| Formula | Space group | System | Method | Result | measured |
|---|---|---|---|---|---|
| CaSc2S4 | No. 11 | - | r²SCAN | density 2.68 g/cm³; energy above competing phases 46 meV/atom; cohesive energy 5.37 eV/atom | - |
| Li2CdGeO4 | Pmn21 | - | r²SCAN | mean energy of the longitudinal polar phonons 67 meV | - |
| pyrite-type OsS2 | Pa-3 | - | HSE | net moment 0.00 μB/atom | - |
| Sn2OS | No. 129 | - | HSE | calculated band gap 1.62 eV | - |
| Li3NbO4 | Fmm2 | - | r²SCAN+rVV10 | calculated band gap 2.02 eV | - |
| Mg5CuHg3 | No. 193 | - | r²SCAN | volume 19.6 Å³/atom | - |
| Ba3BiO | No. 221 | - | GGA-PBEsol | phonon-limited resistivity at 300 K along the best direction 38.11 μΩ cm; ratio of the highest to the lowest resistivity by direction 1.00; resistivity at 300 K of a square wire 8 nm wide 57.9 μΩ cm | - |
| TlCa2SbTe4 | Cmmm | - | LDA | energy of formation -0.94 eV/atom | - |
| Mn2F5 | P-1 | - | r²SCAN+U | density 3.65 g/cm³; energy above competing phases -5 meV/atom | Mn2F5 (phase not stated): density 3.86 g/cm³ (powder, directly measured, not X-ray) |
| antiperovskite Sc3SnC | - | - | r²SCAN | volume 18.5 Å³/atom | - |
| NaMg2Sb2 | No. 164 | no spin | r²SCAN | energy of formation -0.46 eV/atom | - |
| ScTaO3F2 | No. 15 | - | r²SCAN | density 5.61 g/cm³; energy above competing phases 105 meV/atom; cohesive energy 6.72 eV/atom | - |
| Cs2PoBr6 | No. 164 | - | r²SCAN+rVV10 | volume 36.5 Å³/atom | Cs2PoBr6 (Fm-3m): volume 36.87 Å³/atom (diffraction) |
| NbZn2Ga | No. 123 | - | r²SCAN | density 8.14 g/cm³; energy above competing phases -61 meV/atom; cohesive energy 3.37 eV/atom; states at Fermi level 0.20 per eV per atom | - |
| SrTiCl6 | R-3 | - | r²SCAN+rVV10 | energy of formation -2.23 eV/atom | - |
| Ba2Zn2As2O | C2/m | - | r²SCAN | net moment 0.00 μB/atom | - |
| TiVB2P | No. 156 | - | r²SCAN | resistivity at 300 K of a square wire 8 nm wide in r2SCAN 69.7 μΩ cm | - |
| SnIrSe | No. 14 | - | HSE | calculated band gap 0.92 eV | - |
| SbCl5 | Pmmn | - | rev-vdW-DF2 | energy of formation -0.76 eV/atom | - |
| CaMgPd2H6 | No. 155 | - | GGA-PBEsol | net moment 0.00 μB/atom | - |
| Hg3GeS2F6 | No. 164 | - | HSE | calculated least direct gap 4.61 eV | - |
| Hg3Zn2(PO4)2 | No. 14 | - | r²SCAN+rVV10 | volume 15.1 Å³/atom | - |
| HgAl2Se4 | No. 227 | - | r²SCAN+rVV10 | density 5.94 g/cm³; energy above competing phases 38 meV/atom; cohesive energy 3.50 eV/atom | density 6.06 g/cm³ (spinel, metastable high-pressure phase, X-ray density) |
| Sr2Ir5B4 | No. 69 | - | r²SCAN | volume 14.4 Å³/atom | - |
| TbWC2 | No. 62 | - | r²SCAN | spin polarisation of the current, negative for the minority spin 0.0 %; lowest plasma frequency of any direction 2.48 eV; highest plasma frequency of any direction 3.67 eV; resistivity times mean free path 22.5 10⁻¹⁶ Ω m²; resistivity times mean free path, along the best axis 17.9 10⁻¹⁶ Ω m²; resistivity times mean free path, along the worst axis 32.9 10⁻¹⁶ Ω m² | - |
| WOBr3 | C2/m | - | r²SCAN | energy of formation -1.09 eV/atom | WOBr3 (phase not stated): formation enthalpy -527 kJ/mol (single crystal) |
| PaIrGa2 | No. 63 | - | GGA-PBEsol | calculated band gap 0.00 eV | - |
| Ac3Ge2S3 | No. 139 | - | r²SCAN+rVV10 | volume 27.8 Å³/atom | - |
| Sm2B3C2 | No. 65 | - | r²SCAN | volume 12.9 Å³/atom | - |
| PaGeSb | No. 129 | - | r²SCAN | density 9.50 g/cm³; energy above competing phases 42 meV/atom; cohesive energy 4.78 eV/atom; states at Fermi level 0.53 per eV per atom | - |
| cubic K2SiF6 | No. 225 | - | r²SCAN+rVV10 | static permittivity 4.6 | - |
| CaZn2AsP | No. 156 | carriers: holes | full matrix elements in PBEsol, on HSE06's bands | hole mobility from full matrix elements 260 cm²/(V s) | - |